Calculated properties

[r2SCAN] YbZnSn (P63mc): volume per atom = 22.8 A^3/atom; vs experiment: volume = 23.32 Å³/atom (diffraction)